- trigonal Zn₂PbSrO₂S₂ (P3m1): rev-vdW-DF2 me* 0.26 m_0
- La2S2Se (Immm): TASK calculated minimum direct band gap 3.512 eV
- tetragonal CdPb₆Se₇ (I4/mmm), biaxially strained by +1% in the (110) plane: GW (G0W0 from r2SCAN) calculated minimum direct band gap 0.997 eV
- monoclinic In₃AsS₃ (Cm): r²SCAN lowest q = 0 optical phonon frequency ν_opt (minus sign if imaginary) 34.28 cm⁻¹
- monoclinic LiO (C2/m), at a pressure of 6 GPa: DD-r2SCANH calculated minimum direct band gap 7.472 eV [observed: LiO (P63/mmc) at ambient pressure: optical gap 3.0 eV (powder, 295 K, UV/Vis diffuse reflectance)]
- trigonal Mo₃ReS₄Se₂Te₂ (P3m1): TASK calculated E_gap 0.0 eV
- tetragonal AlAg₅ (P4/mmm), at a pressure of 6 GPa: HSE06 calculated E_gap 0.0 eV
- scrutinyite-type SnO₂, +3.6% [010]/[100] shear strain: HSE06 calculated minimum direct band gap 3.154 eV [observed: SnO2 (Pbcn): band gap 3.74 eV (film, optical transmission)]
- rhombohedral In₂YRbF₆ (R3): LDA (remark: doubtful: it relaxed to a cell whose proportions differ from the given one's by over 8%) calculated minimum direct band gap 3.058 eV
- orthorhombic PbMg₃K₂P₄ (C222): PBEsol (remark: without LO-TO splitting) highest optical phonon frequency at Γ 343 cm⁻¹
- cubic TiCsFrCl₆ (F-43m): HSE06 calculated E_gap 3.7 eV
- monoclinic ordered Ca₂Sn₀.₅Ge₀.₅P₂ (Cm): PET-MAD-S 1.6 (machine-learned potential) (remark: doubtful: the cell and its end members may not have kept one structure) mixing enthalpy with respect to Cmc21 Ca₂GeP₂ and Cmc21 Ca₂SnP₂ 4.156 meV/atom
- triclinic AlPTe₃Se (P1): r2SCAN+rVV10 me* 0.44 m_0
- cubic Ga₃ZnN₄ (P-43m): r²SCAN average volume per atom 11 A^3/atom
- AlBN2 (P3m1), at 5 GPa: WC calculated minimum direct band gap 5.126 eV
- trigonal Mo₂WO₈ (P-3m1), biaxially strained by +3% in the (0001) plane: r2SCAN+rVV10 (remark: doubtful) energy difference ΔE with respect to the unstrained lattice 11.53 meV/atom
- Ni2PdS4 (Cmmm): PBEsol+DMFT largest screened d-shell local moment in the paramagnetic phase 0.286 μ_B, max. d-shell μ_inst 1.123 μ_B, ratio of the quasiparticle effective mass to the band mass 1.541
- rhombohedral In₂AlLaO₆ (R-3): LDA (remark: without LO-TO splitting) highest optical phonon frequency at Γ 611 cm⁻¹
- monoclinic ordered Sc₀.₅Ga₀.₅N (P2/m): HSE06 calculated E_gap 2.5 eV
- scheelite-type CaSeO₄: PBEsol incompressibility 85 GPa
- M-YTaO4 (C2/c), +3% uniaxial strain along [100]: PET-OMAD-S (machine-learned potential) energy difference ΔE with respect to the unstrained lattice 5.866 meV/atom, stress along the uniaxial loading direction (positive for tension) 4.769 GPa
- monoclinic ZrS₃ (P2₁/m), uniaxial [100] strain of +2%, laterally clamped: rVV10 energy difference ΔE with respect to the unstrained lattice 2.406 meV/atom, stress along the uniaxial loading direction (positive for tension) 1.869 GPa
- Ag2ZnSiSSe3 (Cm), -1.6% biaxial strain in the (100) plane: r²SCAN lowest q = 0 optical phonon frequency ν_opt (minus sign if imaginary) 39.03 cm⁻¹
- LiAlGe (F-43m): PBEsol average volume per atom 18 A^3/atom [observed: volume 17.81 Å³/atom (293 K, diffraction)]
- tetragonal InAu₂Ni (P4/mmm): LDA density of states within about 0.2 eV of the Fermi energy 0.600 states/eV per atom, mean Fermi velocity ⟨vF⟩ 5.615 10⁵ m/s
- trigonal Cu₂InPd₃ (P-3m1): r²SCAN mass density 10.32 g/cc, average nearest-neighbour interatomic distance 2.629 Å, lattice parameter along the a axis 2.903 Å, lattice parameter c 12.37 Å, average In-site bond length (12 nearest neighbors) 2.838 Å
- Ba2InTaO6 (Fm-3m): PET-OMat-S (machine-learned potential) (remark: without LO-TO splitting) highest optical phonon frequency at Γ 779 cm⁻¹
- rhombohedral Nb₅ZrN₆ (R32): HSE06 density of states within about 0.4 eV of the Fermi energy 0.278 states/eV per atom
- hexagonal AlMo₄C₂As (P-6m2): MACE-MPA-0 (machine-learned potential) elastic stiffness coefficient c44 99.01 GPa, VRH Poisson's ratio 0.293, longitudinal acoustic velocity (polycrystalline average) 6.188 km s⁻¹, transverse acoustic velocity vT in polycrystalline form 3.350 km s⁻¹, Debye temperature from elastic constants 472.2 K
- cubic AuScGe (F-43m), at the lattice parameters of ScAuSn: HSE06 calculated minimum direct band gap 0.368 eV
- BaSr5Se3Te3 (Cm): PBEsol average volume per atom 34 A^3/atom
- tetragonal Ca₂K₃F₇ (I4/mmm): r2SCAN+D3(BJ)-ATM calculated minimum direct band gap 6.976 eV